Calculated properties

| Compound | Space group | lab value | Theory | Volume [Å^3/atom] |
|---|---|---|---|---|
| Ca3Al2TiSi3O13F2 | #2 | - | HSE | 11.1 |
| Er2MoO6 | #13 | Er2MoO6 (C2/c): volume = 12.58 Å³/atom (diffraction) | r²SCAN | 12.0 |
| Cu7Co6ScO14 | R-3 | - | r2SCAN+U | 10.2 |
| Pr2AlGe4 | #62 | - | GGA-PBEsol | 21.4 |
| Be3P2 | #72 | - | r2SCANh | 13.5 |
| ZnGaAl2 | #160 | - | r2SCAN+rVV10 | 15.8 |
| CaHfO2 | #160 | - | HSEsol | 12.1 |
| Li5RhIr4 | #187 | - | r2SCAN+rVV10 | 13.1 |
| La5Ru4As2P2O6 | #139 | - | r²SCAN | 17.9 |
| Li2AuSn | F-43m | volume = 16.68 Å³/atom (diffraction) | r²SCAN | 17.0 |
| ZnBe4Se5 | #160 | - | r²SCAN | 18.3 |
| Ti5V2MnFe16Si8 | #139 | - | r²SCAN | 11.1 |
| AsTeSe4 | #12 | - | r2SCAN+rVV10 | 25.1 |
| Ta3As2Se | #189 | - | r2SCAN+rVV10 | 17.3 |
| Sr4LaIr | #87 | - | r²SCAN | 45.5 |
| Ag2NiGa2Te5 | #8 | - | HSE | 29.7 |
| PrNiIn4 | #63 | - | r²SCAN | 22.6 |
| Ca2W3O8 | #8 | - | r2SCAN+U | 12.6 |
| SOF2 | #31 | - | HSE06+D3 | 17.3 |
| LaZnPO | #129 | - | r2SCAN+rVV10 | 17.9 |
| Ni2SiO4 olivine | - | volume = 10.11 Å³/atom (diffraction) | r2SCAN+U | 10.2 |
| Ca2BeSiF2 | #194 | - | r²SCAN | 16.3 |
| Cs3K7Zn4Sn4Te17 | R3m | - | r2SCAN+rVV10 | 39.8 |
| Hf4ZrN6 | #63 | - | r²SCAN | 11.9 |